crystal, space group, system, theory, result, measured
rutile niobium dioxide, -, -, r2SCAN, magnetic moment 0.0 μ_B/atom, -
Os2Rh2W, "Cmcm, No. 63", -, r2SCAN, K0 356 GPa, -
Co2O6Te, "P312, No. 149", "double counting: fixed, kelvin: 600", PBEsol+DMFT at 600 K with no U on the anions and a fixed double counting, magnetic-ion share of the DMFT DOS at the gap edge where that share is smaller (0 if gapless or if a wide band sets the gap) 0.0 %, -
LiNSr, "P4_2/mmc, No. 131", -, r2SCANh, magnetic moment 0.0 μ_B/atom, -
CsMgScSe3, "Cmcm, No. 63", anion: Se, r2SCAN+rVV10, reaction energy for hydrolysis to H2Se -0.64 eV per H₂O, -
ordered Cs0.8Rb0.2Br, "R-3m, No. 166", -, DD-r2SCANH with spin-orbit coupling, Eg^dir − Eg (DD-r2SCANH) 0.00 eV, -
Pt5SiSn, "P4/mmm, No. 123", -, r2SCAN, volume 16 Å³ per atom, -
HMnO4Sr2, "P2_1, No. 4", -, HSE06, bandgap calculated with the HSE06 hybrid functional 1.08 eV, -
KBa2OsO6, P21/c, -, r2SCAN, volume 16 Å³ per atom, -
BePRb, "Pnma, No. 62", -, r2SCAN+rVV10, formation enthalpy -0.6 eV/atom, -
CNV2, "R-3m, No. 166", treated as non-magnetic, r2SCAN, ρ 6.04 g/cm3; cohesive energy of the solid 6.30 eV/atom; density of states at the Fermi level 0.50 per eV per atom, -
LaO4SrTi, "P4/nmm, No. 129", -, r2SCAN, calculated bandgap 0.0 eV, -
BBO, "Imma, No. 74", -, r2SCAN, volume 12 Å³ per atom, "BaB2O4 (R3c): volume = 13.66 Å³/atom (163 K, diffraction)"
BaO6Sr2W, "F-43m, No. 216", -, r2SCAN, magnetic moment 0.0 μ_B/atom, -
iron(II) sulfide, "I-4m2, No. 119", -, r2SCAN, volume 19 Å³ per atom, "FeS (P-62c): volume = 15.08 Å³/atom (294 K, diffraction)"
2H-molybdenum diselenide, "P6_3/mmc, No. 194", -, r2SCAN+D4, formation enthalpy -0.8 eV/atom, "formation enthalpy = -234.4 kJ/mol, or -0.8098 eV/atom (298 K, fluorine combustion calorimetry)"
BiKrO2Tl, "Cmcm, No. 63", -, r2SCAN+rVV10, volume 27 Å³ per atom, -
Cs3Sc2Sb3, C2/m, -, r2SCAN, ρ 4.21 g/cm3; cohesive energy of the solid 3.03 eV/atom, -
Na2H2S3O10F2, P1, -, r2SCAN+rVV10, formation enthalpy -1.7 eV/atom, -
Sc5NiSi4, Cmcm, -, PBE, formation enthalpy -0.8 eV/atom, -
cesium copper tribromide, "Pm-3m, No. 221", -, r2SCAN, K0 35 GPa, -
CuI6KTi, "R3, No. 146", -, r2SCAN+rVV10, calculated bandgap 0.7 eV, -
rutile hafnium oxide, -, -, HSE06, calculated direct band gap 5.65 eV; ρ 9.26 g/cm3, "HfO2 (phase not stated): smallest direct gap = 5.9 eV; HfO2 (tetragonal, P42/nmc): density = 10.01 g/cm³ (high-temperature phase)"
AsO6SbTl2, "P-31c, No. 163", -, r2SCAN+rVV10, ρ 7.11 g/cm3; energy relative to competing phases 14 meV/atom; cohesive energy of the solid 4.11 eV/atom, -
beryllium carbonate, "P-6, No. 174", -, HSE06, volume 17 Å³ per atom, -
CoPRu, "Pnma, No. 62", -, r2SCAN, site magnetic moment (max.) 1.78 μ_B; spontaneous magnetization 0.61 T; Fermi-level spin polarization magnitude 48 %; energy of the lowest non-ferromagnetic order relative to the ferromagnetic state 58 meV per magnetic atom, -
B2MnW2, "Cmmm, No. 65", -, r2SCAN, ρ 13.62 g/cm3; energy relative to competing phases 79 meV/atom; cohesive energy of the solid 6.66 eV/atom; density of states at the Fermi level 0.25 per eV per atom, -
Ba3SnN, Pm-3m, -, r2SCAN+rVV10, volume 33 Å³ per atom, -
Bi2MoO6, Pca21, -, r2SCAN+U, calculated direct band gap 2.50 eV, -
Li2Ni3O5, C2/m, -, r2SCAN, formation enthalpy -1.5 eV/atom, -
LiMoO6V, "P2, No. 3", -, r2SCAN+U, ρ 2.34 g/cm3; energy relative to competing phases 60 meV/atom, -
CaNp2B6, Cmmm, -, r2SCAN, magnetic moment 0.8 μ_B/atom, -